tetragonal ScRuZn5 (P4/mmm), +1.2% equibiaxial strain in (001) / HSE06 / volume 17.2 Å³/atom
B2 LaIn / r²SCAN / volume 31.0 Å³/atom
Na2NiCuAs2 (P-6m2) / PBEsol / volume 19.5 Å³/atom
Ga5P4As (R-3m) / MACE-MPA-0 (machine-learned potential) / volume 17.2 Å³/atom
M'-type lutetium orthotantalate, +0.75% equibiaxial strain in (010) / r²SCAN / volume 12.0 Å³/atom [experiment: unstrained LuTaO4 (P2/c): volume 11.92 Å³/atom (diffraction)]
LaIrGe3 (I4mm) / r2SCAN+rVV10 / volume 19.9 Å³/atom
cubic RhCu7 (Fm-3m), +1% equibiaxial strain in (001) / PBEsol / volume 11.8 Å³/atom
orthorhombic molybdenum hemicarbide / PBEsol / volume 12.2 Å³/atom
tetragonal PtCu2Al3 (P4/mmm) / EAM (force field) (remark: doubtful: it relaxed to a cell whose proportions differ from the given one's by over 8%) / volume 14.8 Å³/atom
monoclinic Si4CSn3 (Cm), 1 GPa / BEEF-vdW / volume 22.1 Å³/atom
AuZnAs (P-42m) / MACE-MPA-0 (machine-learned potential) / volume 20.1 Å³/atom
monoclinic Hf4Pt3Au (Pm) / SevenNet-l3i5 (machine-learned potential) / volume 19.1 Å³/atom
monoclinic Ta2Se3 (P21/m), +3% equibiaxial strain in (001) / PBEsol / volume 20.1 Å³/atom
TiN (P-6m2) / SCAN+rVV10 / volume 9.8 Å³/atom [experiment: TiN (Fm-3m): volume 9.49 Å³/atom (diffraction)]
Ca2Pd3Ga (R-3m) / HSE06 / volume 19.0 Å³/atom
trigonal SnW2S8 (P-3m1) / rev-vdW-DF2 / volume 26.4 Å³/atom
tetragonal MgNiGa5 (P4/mmm) / SevenNet-0 (machine-learned potential) / volume 17.0 Å³/atom
rhombohedral V3Te4 (R-3) / r²SCAN / volume 24.5 Å³/atom [experiment: V3Te4 (C2/m): volume 22.29 Å³/atom (diffraction)]
trigonal Pb3Sn3S4Se2 (P3m1), ε_[11-20] = -1%, uniaxial / r2SCAN+SOC (remark: doubtful: the cells may differ in a second way, such as a distortion that only some of them made, so their differences needn't come from the stated change) / volume 26.8 Å³/atom
tetragonal La6Sn3O2 (I4/mmm), +1.6% equibiaxial strain in (001) / PBEsol / volume 28.7 Å³/atom
LiMgPdPb (F-43m) / HSE06 / volume 17.9 Å³/atom
YAl (Cmcm) / MACE-MPA-0 (machine-learned potential) / volume 24.4 Å³/atom
orthorhombic Mo2WPt6Cu3 (Cmmm), +2% equibiaxial strain in (001) / PBEsol / volume 14.3 Å³/atom
monoclinic LaInCdTeSe2 (Pm) / r2SCAN+rVV10 / volume 32.5 Å³/atom